Calculated properties

cubic Rb2SCl6 (space group Fm-3m, #225), under uniaxial strain of +1% in the [111] direction by PET-OMat-S (machine-learned potential) -> atomic volume 29.7 Å^3/atom
alpha-Ti (space group P63/mmc), +2.4% biaxial strain in the (10-10) plane by TM -> atomic volume 17.6 Å^3/atom [experiment: unstrained Ti (P63/mmc): volume = 17.66 Å³/atom (diffraction)]
tetragonal PtPdGe4 (space group P4/mmm, #123) by AM05 -> calculated band-gap energy 0.00 eV
tetragonal Ti3MoSi2 (space group P4/mmm, #123) by BLYP+SOC -> DOS within ~0.2 eV of EF 0.740 states/eV per atom